Simulation summary

PET-MAD-S 1.6 (machine-learned potential) predicts that cubic BaIn3 (space group #221) has a volume of 31.1 Å³/atom. r2SCAN predicts that MnFe3Co3 (space group Fmm2) has a volume of 11.7 Å³/atom. r2SCAN+rVV10 predicts that C8H18N4O6 (space group P21/c) (at 1 GPa) has a volume of 7.6 Å³/atom. In experiments on C8H18N4O6 (P21/c) at ambient pressure, the volume is 9.10 Å³/atom (300 K, diffraction). r2SCAN gives Ta3Nb2W3 (space group Immm) a volume of 17.1 Å³/atom. r2SCAN gives rhombohedral Mo3Ir2Cu3 (space group #155) a volume of 14.0 Å³/atom. CHGNet 0.3.0 (machine-learned potential) gives reidite (ZrSiO4) (space group #88) (at a pressure of 4 GPa) a volume of 10.0 Å³/atom. When ZrSiO4 (I41/a) at ambient pressure is measured, the volume is 9.81 Å³/atom (diffraction). r2SCAN gives β-cristobalite-type GeO2 (space group #122) a volume of 16.0 Å³/atom. In experiments on GeO2 (P42/mnm), the volume is 9.26 Å³/atom (diffraction). SevenNet-l3i5 (machine-learned potential) predicts that hexagonal RbCuSe (space group #194) has a volume of 27.1 Å³/atom.